1. SnS2 (space group Fd-3m), -0.5% biaxial strain in the (001) plane: DFT (PBEsol) energy relative to the unstrained cell 0.254 meV/atom, mean in-plane stress, positive in tension -0.340 GPa
2. InSbSTe₂ (space group #160): optB88-vdW volume 30 Å³/atom
3. PbHgS2 (space group P3m1): rev-vdW-DF2 volume 31 Å³/atom
4. ordered Ga₁.₅Al₀.₅O₃ (space group #146), +1% isotropic strain within the (0001) plane: MACE-MPA-0 (machine-learned potential) energy relative to the unstrained cell 2.724 meV/atom, mean in-plane stress, positive in tension 4.456 GPa
5. B2 rubidium iodide, -1% isotropic strain within the (001) plane: DFT (PBEsol) volume 41 Å³/atom; vs experiment: unstrained RbI (Fm-3m): volume = 49.21 Å³/atom (diffraction)
6. PtAu₂CdZn₄ intermetallic (space group #166): DFT (PBEsol) computed band gap 0.0 eV
7. Cu2SnGeO4 (space group P-3m1): DFT (PBE) density of states within about 0.2 eV of the Fermi level 0.342 states/eV per atom
8. magnetite (Fe3O4) (space group Fd-3m), +2.4% biaxial strain in the (001) plane: SevenNet-0 (machine-learned potential) (remark: not the ground state) volume 11 Å³/atom; vs experiment: unstrained Fe3O4 (Fd-3m): volume = 10.56 Å³/atom (diffraction)
9. Ca₂Y₂CAs₂ (space group #187), +4.5% [0001]/[11̄00] shear strain: DFT (PBEsol) energy relative to the unstrained cell 4.628 meV/atom, shear stress 1.295 GPa
10. CrMnB4 (space group Pmmm), on the lattice of NbMnB4: DFT (PBEsol) net moment 0.2 μB/atom
11. BiNbO₄ (bismuth niobate) (space group #65): r2SCAN meta-GGA volume 14 Å³/atom; vs experiment: BiNbO4 (P-1): volume = 13.55 Å³/atom (diffraction)
12. Na2Cr3BiO8 (space group R-3m): PBE+U net moment 0.0 μB/atom
13. MoSeS (space group P-3m1): PBE+D3(BJ) lowest optical phonon at the zone centre (negative if imaginary) 32.33 cm⁻¹, mean electronic relative permittivity 13.63, long-wavelength refractive index (mean over directions) 3.693
14. 4H-Ag (space group P63/mmc), started as P63/mmc: r2SCAN meta-GGA volume 17 Å³/atom; vs experiment: volume = 18.04 Å³/atom (diffraction)
15. Na2MgGeO4 (space group Pmm2): MACE-MPA-0 (machine-learned potential) (remark: without LO-TO splitting) top optical phonon 589 cm-1
16. AlB5N6 (space group Amm2), at 3 GPa: DFT-LDA (remark: doubtful) hole mass (harmonic mean over directions) 1.132 m_e
17. NaY₂CuS₄ (sodium yttrium copper sulfide) (space group #63), +0.75% [001] uniaxial strain: DFT (PBEsol) lattice constant a 3.851 Å, lattice constant b 12.83 Å, lattice constant c 13.57 Å, density 3.889 g/cm³, mean distance to the nearest neighbour 2.532 Å, shortest distance from Y to its first shell of neighbours 2.685 Å
18. Hg₃S₂Se (space group #156): DFT-LDA energy of formation -0.3 eV/atom
19. MoS2, sheet, +0.8% biaxial strain in its plane: DFT (PBEsol) (remark: without LO-TO splitting) top optical phonon 469 cm-1
20. Ga7N2P3As2 (space group Cm): DFT-LDA mean electron mass 0.07 m_e
21. LaSnAlTiO6 (space group F-43m), -1% uniaxial strain along [111]: SCAN energy relative to the unstrained cell -8.720 meV/atom, uniaxial stress, positive in tension -3.887 GPa
22. perovskite potassium tantalum oxide, +1.5% [110] uniaxial strain: DFT (PBEsol) (remark: without LO-TO splitting) top optical phonon 533 cm-1; vs experiment: unstrained KTaO3 (Pm-3m): highest zone-centre phonon = 546 cm⁻¹ (single crystal, 300 K, hyper-Raman scattering)
23. CoFe (space group Cmmm), +2.25% uniaxial strain along [001], other dimensions held: rSCAN computed band gap 0.0 eV; vs experiment: unstrained CoFe (phase not stated): band gap = 0 eV (metallic, no gap)
24. ordered In₀.₈Ga₀.₂P₀.₂Sb₀.₈ (space group #8): PET-MAD-S 1.6+D3(BJ) (machine-learned potential) bulk modulus 49 GPa